DFT results

When a two-dimensional (2D) nanosheet of ZrMoS4 (+0.5% in-plane biaxial strain) is calculated with PBE, the VBM depth below vacuum is 6.2 eV.
When ordered GaP0.5As0.5 (space group Pmn2_1) (-1% (001) biaxial strain) is calculated with PBEsol (remark: doubtful), the one-third of the trace of the high-frequency dielectric tensor is 11.93 and the n_avg (long-wavelength limit, mean over directions) is 3.454.
When LaSc2S4Br (space group P4/mmm) (+3% shear, axes [001] and [100]) is calculated with PBE, the CBM effective mass is 0.73 mₑ.
We ran PET-OMAD-S (machine-learned potential) on NbSi3C2Ge2 (space group Cmm2) and found that its volume is 15 Å³ per atom.
We ran PBEsol on AlGa2P3 (space group I-4m2) (+1% biaxial strain in the (001) plane) and found that its static dielectric constant ε_0 is 12.
When YZn (Pm-3m) is measured, the volume is 22.90 Å³/atom (diffraction). We ran PET-OMAD-S (machine-learned potential) on B2 YZn (space group Pm-3m) and found that its volume is 22 Å³ per atom.
We ran rigid-ion Morse (force field) on CaZn5O6 (space group P31m) and found that its elastic stiffness constant C44 is 36.79 GPa, its ν_H is 0.391, its longitudinal acoustic velocity (polycrystalline average) is 5.833 km s⁻¹, its polycrystalline transverse sound velocity is 2.464 km s⁻¹ and its Θ_D (elastic) is 357.2 K.
When SnPt2S6 (space group P-31m) (+2% biaxial strain parallel to (0001), zero out-of-plane strain) is calculated with PBE+D3(BJ), the CBM effective mass is 0.71 mₑ.
When ordered Hf0.5Zr0.5O2 (space group P-4m2) (ε_[001] = +1.2%, uniaxial) is calculated with PBEsol, the cell parameter a is 3.565 Å, the cell length c is 5.216 Å, the theoretical density is 8.361 g/cm3, the average nearest-neighbour interatomic distance is 2.062 Å, the shortest O nearest-neighbour distance is 2.057 Å and the longest O bond length in the first coordination shell is 2.068 Å.
We ran rSCAN on LaScInBiO6 (space group Pm) (remark: doubtful: it includes the strain energy of another functional's geometry) and found that its formation enthalpy is -2.5 eV per atom.
When Ru2Co3Ni3 (space group P-4m2) is calculated with r2SCAN, the electronic density of states near the Fermi level (within about 0.2 eV) is 0.709 states/eV per atom, the spin polarization around the Fermi energy is -17.94 % and the maximum atom-resolved spin moment is 1.900 μ_B.
We ran PBE on NbWO5 (space group I4mm) (external pressure of 2 GPa) and found that its electronic density of states near the Fermi level (within about 0.2 eV) is 0.278 states/eV per atom.
We ran r2SCAN on ordered GaTe0.5S0.5 (space group Fmmm) (external pressure of 3 GPa) and found that its longest S bond length in the first coordination shell is 2.293 Å and its ΔV/V is -8.681 %.
When VPtTe4 (space group P2/m) (-1% (001) biaxial strain) is calculated with PBE+D3(BJ), the net magnetization is 0.3 μB per atom.
When polar orthorhombic HfO2 (space group Pca2_1) (ε_[100] = +1.6%, uniaxial) is calculated with PBEsol, the E_strain is 2.743 meV atom⁻¹ and the applied uniaxial stress (σ > 0 for tension) is 4.899 GPa.
We ran PET-OMAD-S (machine-learned potential) on W3MoO12 (space group R-3) (-1% biaxial strain in the (11-20) plane) and found that its E_strain is -1.547 meV atom⁻¹ and its average of the two in-plane principal stresses (tension taken as positive) is -1.329 GPa.